Computed values

| Formula | Space group | Case | Functional | Remark | Result | experiment |
|---|---|---|---|---|---|---|
| Hf3NbCN3 | P4/mmm | - | BEEF-vdW | - | N(E) within ~0.2 eV of EF 0.339 states/eV per atom | - |
| orthorhombic IrPrPt | Imma | - | MS-PBEl | - | N(E) within ~0.2 eV of EF 0.990 states/eV per atom; spin polarization around the Fermi energy 37.39 %; largest on-site spin moment 1.978 μB | - |
| SrMn2Sb2 | P-3m1 | - | DFT (LDA) | not the ground state | N(E) within ~0.2 eV of EF 0.938 states/eV per atom; spin polarization around the Fermi energy -11.67 %; largest on-site spin moment 2.365 μB | - |
| cubic GeInNi | F-43m | - | hybrid DFT (HSE06) | - | N(E) within ~0.2 eV of EF 0.287 states/eV per atom; mean carrier speed at the Fermi energy 10.94 10⁵ m/s | - |
| cubic FeGaMn2 | - | - | DFT (LDA) | doubtful | N(E) within ~0.2 eV of EF 1.282 states/eV per atom; mean carrier speed at the Fermi energy 1.269 10⁵ m/s; spin polarization around the Fermi energy 74.31 %; largest on-site spin moment 1.993 μB | - |
| orthorhombic TaSi2 (tantalum disilicide) | Fddd | under +6.75% shear between [100] and [001] | hybrid DFT (HSE06) | - | N(E) within ~0.2 eV of EF 0.198 states/eV per atom; strain energy 32.24 meV atom⁻¹; shear stress component 10.24 GPa | - |
| SrAgCuZn | R3m | - | DFT-PBEsol | - | N(E) within ~0.2 eV of EF 0.439 states/eV per atom; mean carrier speed at the Fermi energy 7.529 10⁵ m/s; arithmetic mean of the Voigt and Reuss shear moduli 22.42 GPa; isotropic Young's modulus in the Voigt–Reuss–Hill (VRH) scheme 58.57 GPa; elastic tensor component C11 105.0 GPa; elastic tensor component C12 46.50 GPa | - |
| hexagonal CuHfIn | P6_3mc | - | optB88-vdW | - | N(E) within ~0.2 eV of EF 0.271 states/eV per atom | - |
| cubic AlCoIrZr | F-43m | biaxially strained by -1.2% in the (001) plane | DFT-PBEsol | - | N(E) within ~0.2 eV of EF 0.417 states/eV per atom; mean carrier speed at the Fermi energy 3.439 10⁵ m/s; spin polarization around the Fermi energy 43.61 %; largest on-site spin moment 0.928 μB; strain energy 3.467 meV atom⁻¹; mean biaxial stress (tension positive) -2.897 GPa | - |
| monoclinic ordered Sr0.25Ca0.75Ge | Cm | uniaxially strained by +2% along [100], zero transverse strain | HSE12s | - | N(E) within ~0.2 eV of EF 0.328 states/eV per atom; strain energy 2.760 meV atom⁻¹; uniaxial normal stress (compression negative) 1.713 GPa | - |
| rhombohedral CoNi3 | R-3m | - | PBEsol+SOC | - | N(E) within ~0.2 eV of EF 1.274 states/eV per atom; largest on-site spin moment 1.686 μB; largest orbital moment magnitude on any atom 0.071 μB | CoNi3 (alloy, Fm-3m): ordered moment 1.9 μB (for Co, neutron diffuse scattering) |
| tetragonal Ba2Sb | I4/mmm | - | HSE03 | doubtful | N(E) within ~0.2 eV of EF 0.447 states/eV per atom | - |
| tetragonal AuPd2V | P4/mmm | uniaxially strained by +1.5% along [100], zero transverse strain | TM | - | N(E) within ~0.2 eV of EF 0.880 states/eV per atom; mean carrier speed at the Fermi energy 4.073 10⁵ m/s; strain energy 3.457 meV atom⁻¹; uniaxial normal stress (compression negative) 4.516 GPa | - |
| hexagonal AuHg4Zr | P6/mmm | - | AM05 | - | N(E) within ~0.2 eV of EF 0.456 states/eV per atom | - |
| tetragonal TaGe2 (tantalum digermanide) | I4/mmm | fixed MoGe2 cell | SCAN | - | N(E) within ~0.2 eV of EF 0.250 states/eV per atom; mean carrier speed at the Fermi energy 8.481 10⁵ m/s | - |
| tetragonal MgRhZr2 | P4mm | - | MS-B86bl | - | N(E) within ~0.2 eV of EF 0.500 states/eV per atom; mean carrier speed at the Fermi energy 3.918 10⁵ m/s | - |
| β1-AlCu3 | - | biaxially strained by -1% in the (111) plane | MGGAC | - | N(E) within ~0.2 eV of EF 0.253 states/eV per atom; mean carrier speed at the Fermi energy 12.24 10⁵ m/s | - |
| tetragonal GaMg2 | P4/nmm | fixed Mg2Si cell | DFT-PBEsol | - | N(E) within ~0.2 eV of EF 0.372 states/eV per atom; orientationally averaged unscreened plasma frequency 6.353 eV; bare in-plane plasma frequency ωp,ab 6.915 eV; c-axis Drude plasma frequency 5.043 eV; ρ × λ (directional average) 11.51 10⁻¹⁶ Ω m²; in-plane ρλ product 10.13 10⁻¹⁶ Ω m² | - |
| monoclinic ordered LaSn0.25Ge0.75 | Cm | (010)-plane biaxial strain: -3%, cell clamped out of plane | HSE12s | - | N(E) within ~0.2 eV of EF 0.699 states/eV per atom; strain energy 29.03 meV atom⁻¹; mean biaxial stress (tension positive) -5.812 GPa | - |
| trigonal BiPb4 | P-3m1 | - | DFT (r2SCAN) | - | N(E) within ~0.2 eV of EF 0.573 states/eV per atom | - |
| 1T-titanium(IV) telluride | P-3m1 | under +1.5% shear between [1-100] and [0001] | HSE06+D3(BJ) | - | N(E) within ~0.2 eV of EF 0.320 states/eV per atom; mean carrier speed at the Fermi energy 5.438 10⁵ m/s; strain energy 0.610 meV atom⁻¹; shear stress component 0.516 GPa | - |
| orthorhombic NiGe2 (nickel digermanide) | Pnnm | fixed PtGe2 cell | DFT-PBEsol | - | N(E) within ~0.2 eV of EF 0.497 states/eV per atom; orientationally averaged unscreened plasma frequency 5.387 eV; ρ × λ (directional average) 11.11 10⁻¹⁶ Ω m² | - |
| CrSnO2 | P63/mmc | +1.5% biaxial strain in the (11-20) plane | DFT (r2SCAN) | - | N(E) within ~0.2 eV of EF 0.100 states/eV per atom; spin polarization around the Fermi energy 5.31 %; largest on-site spin moment 2.635 μB; strain energy 4.991 meV atom⁻¹; mean biaxial stress (tension positive) 4.159 GPa | - |
| tetragonal CrTa4W | P4/mmm | - | DFT-PBEsol | - | N(E) within ~0.2 eV of EF 1.055 states/eV per atom | - |
| tetragonal ordered AgIn0.5Ga0.5 | P4/mmm | fixed Mg2InGa cell | r²SCAN+rVV10 | - | N(E) within ~0.2 eV of EF 0.378 states/eV per atom | - |
| tetragonal Al4RuZr5 | P4/mmm | - | MS-PBEl | - | N(E) within ~0.2 eV of EF 0.697 states/eV per atom | - |
| orthorhombic Nb3Sn2V | Amm2 | fixed HfNb3Sn2 cell | DFT-PBEsol | - | N(E) within ~0.2 eV of EF 0.587 states/eV per atom | - |
| tetragonal ordered Nb0.75Ta0.25Mo | P4/mmm | - | rMS-RPBEl | - | N(E) within ~0.2 eV of EF 0.579 states/eV per atom | - |
| orthorhombic AgNb5 | Cmmm | - | WC | - | N(E) within ~0.2 eV of EF 0.982 states/eV per atom | - |
| orthorhombic TaW | Cmm2 | - | r²SCAN+SOC | - | N(E) within ~0.2 eV of EF 0.747 states/eV per atom | - |
| rhombohedral In2SSn | R-3m | - | HSE03 | - | N(E) within ~0.2 eV of EF 0.397 states/eV per atom; mean carrier speed at the Fermi energy 9.274 10⁵ m/s; elastic tensor component C11 54.45 GPa; elastic tensor component C12 49.33 GPa; elastic tensor component C13 40.27 GPa; elastic tensor component C33 57.22 GPa | - |
| trigonal CsF6HgNa | P312 | - | r²SCAN+SOC | - | N(E) within ~0.2 eV of EF 1.210 states/eV per atom | - |